First-principles data

compound & space group & case & theory & remark & result & experimental value \\
\hline
K4NaCl5 & C2/m & -2% biaxial strain in the (001) plane & DFT-PBE & - & hole effective mass m$_{h}$* harmonically averaged over directions 1.677 mₑ; E$_{strained}$ − E$_{unstrained}$ 3.801 meV/atom; mean in-plane stress σ$_{∥}$ (positive = tensile) -0.744 GPa & - \\
delta-AuSn & - & - & MACE-MPA-0 (machine-learned potential) & - & average volume per atom 23.8 Å3/atom & volume 22.35 Å³/atom (diffraction) \\
hexagonal NbN (niobium(III) nitride) & P6$_{3}$mc & - & PET-OMat-S (machine-learned potential) & - & energy difference ΔE with respect to the P63/mmc phase 350.6 meV/atom & - \\
monoclinic MgCdW$_{2}$O$_{8}$ & P2 & +3.6% [001] uniaxial strain & HSE06@PBE & - & calculated energy band gap 4.84 eV & - \\
monoclinic Cu$_{6}$SbAsS$_{8}$ & Pm & +2.4% equibiaxial strain in (100) & PET-OMAD-S (machine-learned potential) & - & average volume per atom 18.9 Å3/atom & - \\
CdTe (cadmium(II) telluride) & - & +1.2% equibiaxial strain in (001) & GW (G₀W₀@LDA) & - & calculated minimum direct energy gap 1.063 eV & unstrained CdTe (F-43m): band gap 1.45 eV (bulk) \\
monoclinic MoCrC$_{2}$S$_{2}$ & P2/m & - & DFT-PBEsol & - & average DOS within approximately ±0.2 eV of the Fermi level 0.495 states/eV per atom & - \\
infinite-layer CaCuO$_{2}$ & - & - & DFT-PBEsol & - & average volume per atom 11.5 Å3/atom & - \\
MnNi2Cu & Cmmm & - & DFT (LDA) & - & maximum distance from Mn to its first-shell neighbors 2.489 Å & - \\
V8CN & P4/mmm & at 6 GPa & DFT-r2SCAN & - & average DOS within approximately ±0.2 eV of the Fermi level 1.173 states/eV per atom & - \\
orthorhombic ordered W$_{0.5}$Mo$_{0.5}$N & Pmm2 & +1% equibiaxial strain in (010) & DFT-PBE & - & average DOS within approximately ±0.2 eV of the Fermi level 0.510 states/eV per atom; average Fermi velocity 5.614 10⁵ m/s; E$_{strained}$ − E$_{unstrained}$ 3.895 meV/atom; mean in-plane stress σ$_{∥}$ (positive = tensile) 6.051 GPa & - \\
rhombohedral GaBP$_{2}$ & R3m & +0.8% equibiaxial strain in (0001) & r2SCAN+D3(BJ) & - & calculated minimum direct energy gap 1.362 eV & - \\
cubic AgAu$_{2}$Sn & F$\bar{4}$3m & - & MACE-MPA-0 (machine-learned potential) & - & average volume per atom 19.7 Å3/atom & - \\
monoclinic YSc$_{6}$InN$_{8}$ & C2/m & - & DFT-PBE & - & unit-cell parameter a 10.29 Å; cell parameter along the b axis 4.610 Å; c-axis lattice parameter 9.159 Å; crystal density 4.998 g cm⁻³; ⟨d$_{NN}$⟩ 2.254 Å; conventional unit cell angle β 116.4 ° & - \\
AgNiTiO4 & Imma & - & DFT-r2SCAN & - & net magnetic moment μ 0.14 μB per atom & - \\
hexagonal Al$_{2}$B$_{2}$N$_{3}$P & P$\bar{6}$m2 & - & r2SCAN+rVV10 & - & average volume per atom 15.3 Å3/atom & - \\
orthorhombic LiTaO$_{3}$ (lithium metatantalate) & Cmcm & - & DFT-PBEsol & - & compression modulus 74 GPa & LiTaO3 (trigonal, R3c): bulk modulus 126.36 GPa (298 K, adiabatic, Hill average of single-crystal elastic constants) \\
tetragonal MnPtNi$_{6}$ & P4/mmm & - & PET-OMat-S (machine-learned potential) & - & Hill-averaged shear modulus G$_{H}$ 85.02 GPa; polycrystalline Young's modulus (Hill) 220.9 GPa; elastic stiffness c11 251.3 GPa; elastic stiffness c12 154.6 GPa; elastic stiffness c13 146.5 GPa; elastic stiffness c33 250.6 GPa & - \\
monoclinic ordered In$_{0.375}$Ga$_{0.625}$Sb & Pm & +1% [001] uniaxial strain & DFT-PBE & - & unit-cell parameter a 7.802 Å; cell parameter along the b axis 4.503 Å; c-axis lattice parameter 15.10 Å; crystal density 5.303 g cm⁻³; ⟨d$_{NN}$⟩ 2.728 Å; shortest Ga nearest-neighbour distance 2.676 Å & - \\
As$_{4}$Se$_{4}$BrClI$_{2}$ & - & sheet & HSEsol & doubtful: the k-points may have missed a band edge, or a crossing of bands & EA 4.00 eV & - \\
SnPt$_{2}$S$_{2}$Te$_{3}$Se & - & sheet, uniaxial ε = +1.2% along the shortest lattice translation & DFT-PBEsol & doubtful & EA 4.16 eV & - \\
GeSe (germanium(II) selenide) & - & sheet, -3% in-plane biaxial strain & DFT-PBEsol & - & EA 3.38 eV & - \\
trigonal SiC (carborundum) & P3m1 & - & PET-OMAD-S (machine-learned potential) & - & polycrystalline shear wave velocity 7.426 km/s; Debye temperature from elastic wave velocities 1117 K & SiC (3C, F-43m): Debye temperature 1200 K; SiC (phase not stated): transverse speed of sound 7.2 km/s (ceramic, armour-grade tile, density 3.155 g/cm3, ultrasonic) \\
rhombohedral PbZnSe$_{2}$ & R$\bar{3}$m & - & SevenNet-0 (machine-learned potential) & - & heat of formation -0.46 eV/atom & - \\
tetragonal CoPdNi & I4mm & - & vdW-DF-C09 & - & average DOS within approximately ±0.2 eV of the Fermi level 1.128 states/eV per atom; average Fermi velocity 2.977 10⁵ m/s; spin polarisation near the Fermi level -69.64 %; largest local spin magnetic moment μ$_{spin}$ 1.816 μ_B & - \\
T2-MgAl$_{2}$C$_{2}$ & - & +2.4% equibiaxial strain in (0001) & DFT-PBEsol & - & calculated minimum direct energy gap 2.731 eV & - \\
Mo2S2SeTe & P3m1 & +2% uniaxial strain along [0001], other dimensions held & GW (G₀W₀@PBE) & doubtful & calculated energy band gap 0.87 eV & - \\
orthorhombic TiSi (titanium monosilicide) & Cmmm & -1% [010] uniaxial strain & DFT-PBEsol & - & lowest zone-center optical phonon frequency (negative if imaginary) 152.6 cm⁻¹ & - \\
P5I2 & R-3m & - & SCAN & - & calculated energy band gap 0.00 eV & - \\
trigonal Mg$_{2}$ZnO$_{3}$ & P$\bar{3}$m1 & -1.6% [0001] uniaxial strain & HSE06@PBE & - & calculated energy band gap 5.12 eV & - \\
La3FeAl2O9 & P4/mmm & - & DFT (LDA) & - & average DOS within approximately ±0.4 eV of the Fermi level 0.190 states/eV per atom; spin polarisation near the Fermi level -59.93 %; largest local spin magnetic moment μ$_{spin}$ 2.143 μ_B & - \\
Sc2InN3 & C2/m & C2/m order with 44% unlike pairs & DFT-r2SCAN & - & heat of formation -1.43 eV/atom & - \\